compound, symmetry, system, theory, remark, result, observed
tetragonal Ge5C3, I-42m, -, PBEsol, doubtful: the gap is so narrow that the bands may be inverted, orientationally averaged effective hole mass (harmonic average) 0.220 m0, -
trigonal Ti2SnS6, P-3m1, -, r²SCAN+rVV10, without LO-TO splitting, maximum zone-center phonon frequency (no LO-TO splitting) 389 1/cm, -
tetragonal Sr2Zn2OSe2F2, I4/mmm, -, PBEsol, without LO-TO splitting, maximum zone-center phonon frequency (no LO-TO splitting) 416 1/cm, -
tetragonal PdAuIn2, P4/mmm, P = 10 GPa, r2SCAN, without LO-TO splitting, maximum zone-center phonon frequency (no LO-TO splitting) 174 1/cm, -
BeO, P42/mnm, -, WC, -, atomic volume 7.3 Å³/atom, volume = 6.97 Å³/atom (diffraction)
rock-salt cadmium sulfide, -, uniaxial strain ∥ [110]: -0.5%, GW (G0W0 from r²SCAN), -, calculated smallest direct gap 2.751 eV, unstrained CdS (P63mc): band gap = 2.4 eV (295 K)
trigonal ScInAlN3, P3m1, P = 2 GPa, r2SCAN, -, calculated E_gap 2.10 eV, -
SnHg2Cd2S5, Imm2, -, r2SCAN, -, ΔHf -0.43 eV atom⁻¹, -
tetragonal V2Mn, I4/mmm, -1% (110) biaxial strain, PET-OMat-S (machine-learned potential), without LO-TO splitting, maximum zone-center phonon frequency (no LO-TO splitting) 365 1/cm, -
orthorhombic ordered Al0.5In0.5Sc, Pmmm, -, HSE12s, without LO-TO splitting, maximum zone-center phonon frequency (no LO-TO splitting) 266 1/cm, -
corundum vanadium sesquioxide, R-3c, -2% (11-20) biaxial strain, PET-OMat-S (machine-learned potential), doubtful: it relaxed to a cell whose proportions differ from the given one's by over 8%, atomic volume 10.5 Å³/atom, unstrained V2O3 (R-3c): volume = 9.91 Å³/atom (diffraction)
Ag3AlB8, P6/mmm, -, PBEsol, -, lowest Γ-point phonon frequency excluding acoustic modes (imaginary reported as negative) -70.54 1/cm, -